Computed values

α-lithium aluminate (space group R-3m), neutral missing Al atom, 64-atom supercell, elemental reference states / SevenNet-l3i5+D3(BJ) (machine-learned potential) / formation energy 11.35 eV
CoAl6 (space group I4/mmm) / EAM (force field) / shear modulus (Hill average) 32.70 GPa / Young's modulus (Hill average) 86.47 GPa / elastic constant C11 139.2 GPa / elastic constant C12 55.69 GPa / elastic constant C13 64.03 GPa / elastic constant C33 93.89 GPa
orthorhombic Sn8ZnNi (space group C222) / r2SCAN+rVV10 / density of states within about 0.2 eV of the Fermi level 0.459 states/eV per atom
rhombohedral Cu3Pt2 (space group R-3m) / EAM (force field) / lowest optical phonon at the zone centre (negative if imaginary) 50.96 cm⁻¹
(10-10) α-tantalum hemicarbide surface, 13.4 Å thick film / PBE / density of states within about 0.2 eV of the Fermi level 0.629 states/eV per atom
(1 0 0) tetragonal FeLaSi surface (space group P4/nmm), 16.2 Å thick film / revPBE (remark: doubtful) / density of states within about 0.2 eV of the Fermi level 1.124 states/eV per atom
tetragonal PtPdRb4Cl8 (space group I4/mmm) / PBEsol / formation energy -1.41 eV per atom
MnFeTe2 (space group P-3m1), (11-20) surface, 4.1 Å film / PBEsol / density of states within about 0.2 eV of the Fermi level 1.576 states/eV per atom / spin polarisation near the Fermi level -14.88 % / largest spin moment on one atom 3.453 μB
TiHfTe4, neutral missing Hf atom in a sheet, 36-atom supercell, elemental reference states / r2SCAN+D3(BJ) (remark: doubtful: it includes the strain energy of another functional's geometry) / formation energy 4.36 eV
(0 0 1) monoclinic Al2NiCo surface (space group P21), 9.1 Å thick film / PET-OMat-S (machine-learned potential) / surface energy 2.46 J/m²
CrSiTe3 (space group R-3) / LDA / calculated band gap 0.17 eV [experiment: band gap 0.4 eV (layered rhombohedral R-3, single crystal, 300 K, UV-visible absorption)]
cubic AgMg (space group Pm-3m) / MACE-MPA-0 (machine-learned potential) / volume 18.5 Å³ per atom [experiment: volume 16.85 Å³/atom (diffraction)]
rhombohedral ZrSiC2 (space group R3m) / PBEsol (remark: without LO-TO splitting) / highest zone-center phonon frequency 761 cm⁻¹
(1 0 0) orthorhombic PtPdGe2 surface (space group Pmn21), 7.3 Å thick film / PBE / work function 4.62 eV
(1 1 0) cubic carbon surface (space group Fd-3m), hydrogen-terminated film, 5.0 Å thick / LDA / calculated band gap 3.02 eV [experiment: bulk C (diamond, Fd-3m): band gap 5.48 eV (298 K)]
monoclinic ZnK4PAs (space group Cm) / HSE06@PBE / calculated band gap 1.52 eV
AlBNP (space group P-6m2) / r2SCAN+D3(BJ) / lattice constant a 3.146 Å / lattice constant c 6.855 Å
orthorhombic germanium monosulfide / rev-vdW-DF2 / volume 20.8 Å³ per atom [experiment: volume 20.48 Å³/atom (diffraction)]
triclinic SiGeS4O12 (space group P-1) / RPBE / calculated band gap 4.08 eV
(1 1 1) fcc palladium surface, 20.1 Å thick film / PET-OMat-S (machine-learned potential) / surface energy 1.27 J/m² [experiment: Pd (fcc, Fm-3m): mean surface energy 2.1 J/m²]
TiNb2MoSi8 (space group C222), neutral Si vacancy (next to 1 Mo, 2 Nb, 9 Si and 2 Ti), 24-atom cell / PBE / density of states within about 0.4 eV of the Fermi level 0.385 states/eV per atom
rhombohedral PbSiAs2 (space group R3m) / LDA (remark: doubtful: it includes the strain energy of another functional's geometry) / formation energy 0.14 eV per atom
rhombohedral SnSi3 (space group R3m), Sb-on-Si substitution (next to 3 Si and 1 Sn), on 1 of 21 sublattice sites / PBEsol / calculated gap between filled and empty levels 0.000 eV
BiSbS3 (space group Cm), sheet, 2 layers / PBE+D3(BJ) / hole mass (harmonic mean over directions) 4.258 m_e
titanium disilicide, (001)-oriented slab, thickness ≈ 9 Å / MS2 / density of states within about 0.2 eV of the Fermi level 0.772 states/eV per atom
ScIn3O6 (space group R3) / PBE / lattice constant a 5.523 Å / lattice constant c 14.71 Å / density 6.221 g/cm³ / mean distance to the nearest neighbour 2.127 Å / mean distance from In to its 6 nearest neighbours 2.224 Å
cubic MoRb4S4 (space group P-43m), neutral missing Rb atom, cell size N_atoms = 36 / PBEsol / mean outward shift of the defect site's first shell of neighbours -0.069 Å / largest shift of a host atom 0.531 Å
LiSbTe2 (space group R-3m), neutral Li vacancy, under -1% of biaxial strain in the (0001) plane (on the ordered crystal's own axes), 28-atom cell / PBE / mean outward shift of the defect site's first shell of neighbours 0.024 Å / largest shift of a host atom 0.098 Å
rock-salt scandium monoselenide (space group Fm-3m) / PBE / density of states within about 0.2 eV of the Fermi level 0.592 states/eV per atom / mean Fermi velocity 6.667 10⁵ m/s
(1 0 0) tetragonal SnCdTl2Te4 surface (space group I-42m), 8.7 Å thick film / r2SCAN+rVV10 / ionization potential 5.68 eV
Ge7C (space group P3m1), (11-20) surface, 3.8 Å film / PBEsol / surface energy 0.57 J/m²
monoclinic InSb3Se2Te4 (space group Pm), isolated sheet, 2-layer stack / PBEsol+D3(BJ) (remark: doubtful: the gap is so narrow that the bands may be crossed or inverted) / calculated smallest direct gap 0.438 eV